DFT results

crystal & space group & case & theory & calculated energy gap [eV] & measured \\
\hline
ZnMgSe2 & P3m1, No. 156 & - & HSE03 & 2.6 & - \\
GaInCu2O4 & R-3m, No. 166 & - & HSEsol & 1.8 & - \\
sphalerite-type cadmium telluride & - & under biaxial strain of -1% in the (110) plane & GW (G0W0 from PBEsol) & 1.3 & unstrained CdTe (F-43m): band gap = 1.44 eV (298 K) \\
hcp magnesium metal & - & under biaxial strain of +4.5% in the (10-10) plane & PBE+rVV10L & 0.0 & unstrained Mg (P63/mmc): band gap = 0 eV (a metal, no gap) \\
calcium acetylide & I4/mmm, No. 139 & under biaxial strain of +0.8% in the (100) plane & r²SCAN & 1.7 & - \\
V3S2 & R32, No. 155 & lattice parameters set to Ni3S2 values & LAK & 0.0 & - \\
orthorhombic barium chloride & Pnma, No. 62 & - & HSE06@PBE & 6.3 & - \\
B2NP & P-4m2, No. 115 & uniaxial strain ∥ [001]: +3% & GFN1-xTB (tight binding) & 2.5 & - \\
boron nitride & F-43m, No. 216 & under biaxial strain of +1% in the (111) plane & r²SCAN & 4.9 & unstrained BN (zincblende, F-43m): band gap = 6.2 eV (298 K) \\
AgI & F-43m & - & GW (G0W0 from PBE) & 2.4 & band gap = 2.8 eV (zincblende) \\
AgAl3 & I4/mmm & on the lattice of CuAl3 & GGA-PBE & 0.0 & - \\
rock-salt calcium sulphide & - & - & HSE06@PBE & 3.5 & band gap = 4.41 eV \\